Ge1 Nb1 Ni1 (I4/mmm) by r2SCAN-L → density of states within about 0.2 eV of the Fermi level 0.721 states/eV per atom
Fe5 O8 (C2/m) by DFT (r2SCAN) → shortest distance between two atoms 1.855 Å
Mo2O2Br3Cl5 (P1) by r2SCAN+rVV10 → mean electron effective mass 1.41 electron masses
Nb3 Ta1 Ti1 (P-1) by hybrid DFT (HSE06) → density of states within about 0.4 eV of the Fermi level 1.110 states/eV per atom
Ge2 Ta1 Ti1 V2 (P4mm), zirconium on the tantalum site, 1 in 4 by MS-B86bl (remark: doubtful: it includes the strain energy of another functional's geometry) → substitution energy -0.83 eV
Ag1 In1 S3 Ti1 (Cmcm) by DFT (r2SCAN) → formation energy -0.93 eV per atom
Cl1 Cs1 F2 (R-3m), iodine on the chlorine site, 1 in 8 by DFT (r2SCAN) → lattice constant a 4.976 Å, lattice constant c 16.80 Å, mean distance from the doped site to its 2 nearest neighbours 2.098 Å, change in volume per atom 1.023 %
Ag1 Cu2 (Cm), neutral copper antisite on the silver site (site 1 of 3), 36-atom cell by hybrid DFT (HSE06) → density of states within about 0.4 eV of the Fermi level 0.236 states/eV per atom
Ge2 Mn1 Se4 (R-3m), tantalum on the manganese site, 1 in 4 by PET-OMat-S (machine-learned potential) (remark: doubtful: it includes the strain energy of another functional's geometry) → substitution energy -0.23 eV
Al1 In7 (Fm-3m), magnesium on the indium site (next to 12 In), 1 in 28 by DFT (r2SCAN) (remark: doubtful) → density of states within about 0.4 eV of the Fermi level 0.517 states/eV per atom
Ca3Au2AgIn3 (P-62m), (10-10) surface, 6.8 Å film by DFT-PBEsol → work function 3.10 eV
Cs4IrO4 (C2/m), (010) surface, 6.7 Å film by hybrid DFT (HSE06) → largest spin moment on one atom 1.694 μB
C4 Hf1 Nb2 V1 (I4/mmm), neutral hafnium-site vacancy, 32-atom cell by TASK → density of states within about 0.4 eV of the Fermi level 0.321 states/eV per atom
Ni1 Ru1 Sc1 Si2 (I-4m2), (100) facet, 11.5 Å film by DFT (LDA) (remark: doubtful: it includes the strain energy of another functional's geometry) → surface energy 2.39 J/m²
As2 Pd7 Sb2 Zn1 (C2/m), gallium on the zinc site, 1 in 4 by DFT-PBEsol → density of states within about 0.4 eV of the Fermi level 0.436 states/eV per atom
Al2 Mo1 Ru3 (P4/mmm), (110) facet, 8.4 Å film by DFT-PBEsol → surface energy 2.69 J/m²
Sr2Cu2BiSb (C2/m) by PET-OMat-S (machine-learned potential) → shear modulus (Hill average) 29.02 GPa, Young's modulus (Hill average) 71.36 GPa, highest zone-centre vibration of the computed cell 171.6 cm⁻¹, energy of mixing from SrCuBi and SrCuSb in the P63/mmc structure 2.631 meV/atom, Poisson's ratio (Hill average) 0.229, longitudinal speed of sound in a polycrystal 3.588 km/s
Ru1 Si3 Sr1 (I4mm), neutral silicon antisite on the ruthenium site, 25-atom cell, from the pure elements by PET-OMat-S (machine-learned potential) → formation energy 1.24 eV
Au1 Pd6 Pt1 (P4/mmm) by r2SCAN+rVV10 → density of states within about 0.4 eV of the Fermi level 1.481 states/eV per atom
C2 Hf3 N3 Zr2 (I4mm), (110) facet, 4.6 Å film by SOGGA (remark: doubtful: it includes the strain energy of another functional's geometry) → surface energy 2.00 J/m²
Cd1 S3 Se1 Zn3 (Cm) by PET-OMat-S (machine-learned potential) → formation energy -0.74 eV per atom
Ba2CuO3 (Immm), Ti substituting for Ba, 1 in 10 by DFT-PBEsol (remark: doubtful: two programs disagree under PBEsol) → substitution energy -0.47 eV
As1 B6 P2 Sb3 (P3m1), neutral boron antisite on the antimony site (site 2 of 3), 48-atom cell by optB86b-vdW → calculated widest gap near the Fermi level 0.211 eV, calculated gap between filled and empty levels 0.000 eV
In1 Sn1 (P-6m2), lead on the indium site, 1 in 18 by r2SCAN+SOC (remark: doubtful) → density of states within about 0.4 eV of the Fermi level 0.462 states/eV per atom
Cd3 Li1 O4 Rb1 (Cm) by GAM → mean electron effective mass 0.25 electron masses
chalcopyrite MgSiAs2, gold on the silicon site, 6.25% Au by HLE17 (remark: doubtful: the moment doesn't fit the electron count, so bands are partly filled on this k-mesh) → calculated widest gap near the Fermi level 0.937 eV, calculated gap between filled and empty levels 0.000 eV [measured: undoped MgSiAs2 (I-42d): optical gap = 1.83 eV (at an unstated temperature)]
Ga2AlB2P5 (Cm), Sn substituting for Ga (site 2 of 2), 1 in 10 by hybrid DFT (HSE06) → substitution energy 2.34 eV
In2Ga2Se5Te (Cm) by r2SCAN+D4 → hole mass (harmonic mean over directions) 0.524 m_e
Hf1 Mg3 Zr12 (P4/mmm), neutral hafnium antisite on the magnesium site (site 2 of 2), 32-atom cell by hybrid DFT (HSE06) → density of states within about 0.4 eV of the Fermi level 0.907 states/eV per atom
Au1 Sb1 Sn1 (P3m1), neutral antimony interstitial, 27-atom cell by OFR2 → density of states within about 0.4 eV of the Fermi level 0.466 states/eV per atom
Ag2 S1 Te3 (Cc), (010) facet, 6.0 Å film by BEEF-vdW → work function 4.80 eV
Ag2HgGeS2Te2 (Fmm2), (110) surface, 9.0 Å film by hybrid DFT (HSE06) (remark: doubtful: the cells may differ in a second way, such as a distortion that only some of them made, so their differences needn't come from the stated change) → calculated band gap 1.74 eV